Computed values

Within PET-OMAD-S (machine-learned potential), intermetallic NbAl$_5$ [No. 182] is found to have an elastic stiffness constant C$_{44}$ of 101.8 GPa.

La$_3$RuAl$_2$O$_9$ (lanthanum ruthenium aluminum oxide) [No. 123] was studied in MACE-MPA-0 (machine-learned potential), where its elastic stiffness constant C$_{44}$ equals 65.29 GPa.

Within PET-OMat-S (machine-learned potential), PtPdSi$_4$ (platinum palladium silicide) [No. 166] is found to have an elastic stiffness constant C$_{44}$ of 19.99 GPa, a VRH Poisson's ratio of 0.399, an isotropic aggregate V$_P$ of 4.924 km/s, a transverse wave speed c$_T$ in a polycrystalline solid of 2.020 km/s and a Θ$_D$ (elastic) of 272.9 K.

Within MACE-MPA-0 (machine-learned potential), Y$_2$CrMnO$_6$ (yttrium chromium manganese oxide) [No. 187] is found to have an elastic stiffness constant C$_{44}$ of 82.06 GPa.

In$_2$NAs [No. 115] was studied in PET-OMAD-S (machine-learned potential), where its elastic stiffness constant C$_{44}$ equals 34.85 GPa, its VRH Poisson's ratio equals 0.324, its theoretical Vickers hardness (H$_v$, empirical model) equals 4.929 GPa, its isotropic aggregate V$_P$ equals 4.482 km/s, its transverse wave speed c$_T$ in a polycrystalline solid equals 2.289 km/s and its Θ$_D$ (elastic) equals 275.8 K.

Within PET-MAD-S 1.6 (machine-learned potential), tungsten carbide (WC) [No. 186] is found to have an elastic stiffness constant C$_{44}$ of 18.40 GPa, a VRH Poisson's ratio of 0.432, an isotropic aggregate V$_P$ of 4.890 km/s, a transverse wave speed c$_T$ in a polycrystalline solid of 1.692 km/s and a Θ$_D$ (elastic) of 246.5 K. In the lab, WC (P-6m2) shows a Poisson's ratio of 0.22 (298 K), a longitudinal speed of sound of 7.04 km/s (ceramic, hot-pressed, 2.8 wt% W2C, about 1% porosity), a transverse speed of sound of 4.4 km/s (ceramic, 98.5% dense, sound velocity measurement) and a Debye temperature of 621 K (calorimetric, per gram-atom basis, average or preferred value, low-temperature heat capacity).

Within GFN1-xTB (tight binding), Sn2Ge3Si3 [P3m1] is found to have an elastic stiffness constant C$_{44}$ of 17.63 GPa, a VRH Poisson's ratio of 0.375, a theoretical Vickers hardness (H$_v$, empirical model) of 2.701 GPa, an isotropic aggregate V$_P$ of 4.478 km/s, a transverse wave speed c$_T$ in a polycrystalline solid of 2.003 km/s and a Θ$_D$ (elastic) of 229.7 K.

Within MACE-MPA-0 (machine-learned potential), intermetallic Fe$_6$CoPd$_5$ [No. 123] is found to have an elastic stiffness constant C$_{44}$ of 95.83 GPa.

Within DFT-PBEsol, In$_3$P$_2$As [No. 156] is found to have an elastic stiffness constant C$_{44}$ of 26.46 GPa, a VRH Poisson's ratio of 0.292, a theoretical Vickers hardness (H$_v$, empirical model) of 4.585 GPa, an isotropic aggregate V$_P$ of 4.518 km/s, a transverse wave speed c$_T$ in a polycrystalline solid of 2.449 km/s and a Θ$_D$ (elastic) of 273.5 K.

NaLaSn2O6 [P4/mmm] (at 12 GPa) was studied in PET-OMAD-S (machine-learned potential), where its elastic stiffness constant C$_{44}$ equals 65.37 GPa.

ilmenite-type ZnSnO3 [R-3] was studied in MACE-MPA-0 (machine-learned potential), where its elastic stiffness constant C$_{44}$ equals 22.65 GPa.

Within DFT-PBEsol, GaYN$_2$ (gallium yttrium nitride) [No. 187] is found to have an elastic stiffness constant C$_{44}$ of 92.27 GPa.